First-principles data

| formula | space group | system | experiment | theory | remark | result |
|---|---|---|---|---|---|---|
| AlNb4SiC2 | Pm, No. 6 | pressure: 20 GPa | - | AM05 | - | average DOS within approximately ±0.2 eV of the Fermi level 0.365 states/eV per atom |
| ScGaAl4N6 | Cm | - | - | LDA | - | calculated Eg (direct) 3.658 eV |
| GaLiGe | P6_3mc, No. 186 | under biaxial strain of +2% in the (0001) plane | - | rSCAN | doubtful | average DOS within approximately ±0.2 eV of the Fermi level 0.044 states/eV per atom |
| marcasite-type RuP2 | Pnnm | - | - | HSE06@PBE | - | calculated Eg (direct) 1.701 eV |
| GaY2BBi4 | P3m1, No. 156 | - | - | PET-OMat-S (machine-learned potential) | - | E_form 0.2 eV per atom |
| 2H-SiC | P63mc | - | - | Tersoff (force field) | - | energy difference ΔE with respect to the zincblende phase 0.00 meV/atom |
| Ti3Hf3C4Si2 | P3m1 | - | - | r²SCAN | doubtful: it includes the strain energy of another functional's geometry | E_form -0.9 eV per atom |
| InCuLiS3 | Imm2, No. 44 | pressure: 3 GPa | - | PBE | - | d_max from Cu to its first coordination shell 2.318 Å; relative volume variation -5.068 % |
| TiSnBa2O6 | P4/mmm, No. 123 | under biaxial strain of +1% in the (110) plane | - | PBE | - | calculated Eg (direct) 1.998 eV |
| ordered Ge0.25Si0.75 | P3m1, No. 156 | under biaxial strain of -1.5% in the (0001) plane | - | GFN1-xTB (tight binding) | - | calculated Eg (direct) 0.734 eV |
| ordered W0.5Mo0.5O3 | Pmn2_1, No. 31 | under biaxial strain of +1% in the (010) plane | - | r²SCAN+rVV10 | - | volume 12 Å³ per atom |
| PdNd2O4 | I4/mmm, No. 139 | - | - | SevenNet-0 (machine-learned potential) | - | bulk modulus B0 132 GPa |
| matlockite (PbFCl) | P4/nmm | -1.5% uniaxial strain along [001] | unstrained PbFCl (P4/nmm): band gap = 5.2 eV (single crystal, reflection spectroscopy) | HSE06@PBE | - | calculated energy band gap 4.5 eV |
| TiO2-II | Pbcn, No. 60 | uniaxial strain ∥ [010]: -2% | unstrained TiO2 (anatase, I41/amd): electron mass = 1 m_e (single crystal) | GFN1-xTB (tight binding) | doubtful | conduction-band effective mass 3.43 m0 |
| BaO | P4/nmm, No. 129 | - | BaO (phase not stated): electron mass = 0.59 m_e (600 K, Hall mobility) | LDA | - | conduction-band effective mass 0.71 m0 |
| tetragonal PbTiO3 | P4mm | +0.75% uniaxial strain along [110] | unstrained PbTiO3 (P4mm): electronic permittivity = 7 (300 K), refractive index = 2.668 (ceramic, at 633 nm) | PBE | - | min. optical phonon freq. at Γ (imag. as negative) 93.56 cm-1; average ε∞ 6.169; zero-frequency electronic refractive index (directional average) 2.484 |